Computed values

## tetragonal InGa2AlSb4 (space group I-4, #82)
DFT (LDA) results
volume: 29.3 Å³ per atom

## VNi5 (space group Cmmm)
HISS results
volume: 10.5 Å³ per atom

## A15 Ti3Ir (space group Pm-3n)
WC results
volume: 15.3 Å³ per atom
experiment: volume 15.64 Å³/atom (diffraction)

## orthorhombic Hf2AlN (space group Immm, #71)
SevenNet-l3i5 (machine-learned potential) results
volume: 15.6 Å³ per atom